MoK3O5 [I4/mcm] | r2SCAN+U (remark: the magnetic order is undecided) | magnetization M 0.11 μB per atom
WTi3 [P2_1/m] | DFT (r2SCAN) | cell volume per atom 16.8 Å^3/atom
YLiTe5 [Cmcm] | a learned potential, on a structure that the potential relaxed and DFT didn't | V_MLIP (MLIP-relaxed geometry, not DFT-relaxed) 34.28 Å^3/atom | MLFF formation energy E_form of the MLFF-optimised structure without DFT re-optimisation -0.805 eV/atom | energy relative to competing phases from a machine-learning potential, on a geometry optimized with the potential but not with DFT 79 meV/atom
Cs3VTe4 [Pnma] | DFT (PBEsol) | rigidity modulus 4 GPa | Young's modulus of elasticity 12 GPa
CaTe2O5 [Pbcn] | a hybrid's calculation of manganese's light (HSE06 ΔSCF on r2SCAN+U's structure, scaled to measurement) | Mn²⁺ emission energy 2.16 eV
Mn4BBi2 [I4/m] | DFT (r2SCAN) | crystal density 8.66 g cm⁻³ | formation energy with respect to competing phases 152 meV/atom | cohesive energy 3.38 eV/atom | density of states at the Fermi level 0.52 per eV per atom
TaSbO5 [Cc] | DFT (r2SCAN) | cell volume per atom 11.8 Å^3/atom
SrNbO3 [Pnma] | DFT (r2SCAN) | crystal density 5.80 g cm⁻³ | formation energy with respect to competing phases -1 meV/atom | cohesive energy 6.45 eV/atom | density of states at the Fermi level 0.26 per eV per atom
Hg2Zr4C3 [P-3m1] | DFT (r2SCAN) | cell volume per atom 16.3 Å^3/atom
ULiCsSe3 [Cmcm] | hybrid DFT (HSE06) | computed VBM–CBM gap 2.56 eV
YSI [R3m], (0001) surface | r2SCAN+rVV10 | specific surface energy 0.12 J m-2
Nb16Ca6RbO32 [P2] | DFT (r2SCAN) | cell volume per atom 13.6 Å^3/atom
Al2Cu3Y [Cmmm], (110) facet | the study of adsorption in HSE06+D4 (starting from r2SCAN's structures) | H* adsorption energy ΔE_ads (hybrid DFT, HSE06+D4) -0.82 eV | N* adsorption energy ΔE_ads (hybrid DFT, HSE06+D4) -1.75 eV | E_ads(H) − E_ads(N) (HSE06+D4) 0.93 eV
Ge3Mo2O12 [P2/m] | hybrid DFT (HSE06) | computed VBM–CBM gap 2.61 eV
Ni3Sc [Cmcm], (110) facet | DFT (r2SCAN) | specific surface energy 1.99 J m-2
BiAuOs2Hf3 [I4/mmm] | DFT (r2SCAN) | computed VBM–CBM gap 0.00 eV
langasite-type HfGa5La3O14 | DFT (r2SCAN) | bulk modulus K 136 GPa
zinc germanium phosphide [P-4m2], V_Zn (q = 0) defect | DFT (r2SCAN) (remark: unsure) | M_tot(with vacancy) − M_tot(pristine) 0.00 μB
Cs2Ga2O7B2 [P-31c] | DFT (r2SCAN) | cell volume per atom 16.5 Å^3/atom [measured: Cs2Ga2O7B2 (P21/c): volume = 16.25 Å³/atom (295 K, diffraction)]
AlPt3LiSi5 [Imm2] | DFT (r2SCAN) | ΔHf -0.50 eV/atom
RbInMo8O16 [P-1] | DFT (r2SCAN) | ΔHf -1.95 eV/atom
Zr11N12 [R-3m] | DFT (r2SCAN) | ΔHf -1.86 eV/atom
Ti8Hf3AgS16 [P-3m1] | DFT (r2SCAN) (remark: the magnetic order is undecided) | magnetization M 0.00 μB per atom
Mg3YCaLiN4 [P1] | r2SCAN+rVV10 | magnetization M 0.00 μB per atom
MnNi3O5 [C2/m] | r2SCAN+U | crystal density 5.82 g cm⁻³ | formation energy with respect to competing phases 40 meV/atom
CrAlO3 [R-3] | DFT (r2SCAN) | crystal density 4.64 g cm⁻³ | formation energy with respect to competing phases 17 meV/atom | cohesive energy 5.98 eV/atom
BiHg2K12Te5 [R3m] | r2SCAN+rVV10 | rigidity modulus 8 GPa | Young's modulus of elasticity 20 GPa
ScFeP [P-62m] | DFT (r2SCAN) | crystal density 5.16 g cm⁻³ | formation energy with respect to competing phases 106 meV/atom | cohesive energy 5.05 eV/atom | density of states at the Fermi level 0.37 per eV per atom
iron(III) niobate [I4_1md], elements: metals | r2SCAN+U | energy cost of the most favourable interchange of two atoms of different species 0.04 eV
MgHg3Se4 [P-43m], (100) surface | r2SCAN+rVV10 | ionization potential 5.83 eV
Pb4Pt3Pd [P-62m] | DFT (r2SCAN) | magnetization M 0.00 μB per atom
NaLiSn2N2 [Cm] | hybrid DFT (HSE06) | computed VBM–CBM gap 1.67 eV